Simulation summary

| crystal | space group | system | method | remark | result | measured |
|---|---|---|---|---|---|---|
| HfTiCu | P4/nmm, #129 | (110) face, 8.6 Å thick film | PBEsol | - | average DOS within approximately ±0.2 eV of the Fermi level 1.243 states/eV per atom | - |
| Sc3RhGaAl2SnGe | Pm | - | SevenNet-0 (machine-learned potential) | - | bulk modulus 80 GPa | - |
| Cu2GeSe2Te | Imm2, #44 | (100) face, 8.1 Å thick film | r2SCAN | - | mean distance to the closest neighbouring atom 2.394 Å; separation of the film's two opposite outermost atomic planes 6.693 Å; minimum interatomic distance 2.322 Å | - |
| ordered Sr0.5Ca0.5CuF4 | I-4, #82 | neutral Cu self-interstitial, 24-site supercell | r2SCAN | - | net spin magnetic moment per cell 3 Bohr magnetons; maximum atom-resolved spin moment 0.688 Bohr magnetons | - |
| AgIn5 | Cmmm, #65 | (010) face, 6.5 Å thick film | HSE06 | doubtful: it includes the strain energy of another functional's geometry | specific surface energy 0.4 J m⁻² | - |
| ZnGeSn2O6 | R3 | Bi substituting for Ge, 1 in 4 | PBEsol | - | substitution energy 0.5 eV | - |
| InAl2P2Sb | I-4m2, #119 | (100) face, 6.2 Å thick film | PBEsol | - | specific surface energy 0.8 J m⁻² | - |
| SrCaNI | P6_3mc, #186 | substitutional S impurity at the I site, 1 out of 8 | vdW-DF2 | - | net spin magnetic moment per cell 1 Bohr magnetons; maximum atom-resolved spin moment 0.339 Bohr magnetons | - |
| HfZrCuSi4 | Cmcm, #63 | (001) face, 9.1 Å thick film | PBEsol | - | specific surface energy 2.0 J m⁻² | - |
| β-zirconium monosilicide | Cmcm, #63 | - | HISS | - | average DOS within approximately ±0.4 eV of the Fermi level 0.253 states/eV per atom | - |
| orthorhombic AGSe | - | - | r2SCAN | - | theoretical VBM–CBM gap 1.0 eV | AgGaSe2 (Pna21): band gap 1.83 eV (nanostructure, UV-vis absorption edge extrapolation) |
| hexagonal diamond silicon | P6_3/mmc, #194 | substitutional Nb atom, 1 out of 36 | PBEsol+DMFT | - | largest screened d-shell local moment in the paramagnetic phase 0.961 Bohr magnetons; maximum short-time (τ = 0) d-shell moment 1.878 Bohr magnetons | - |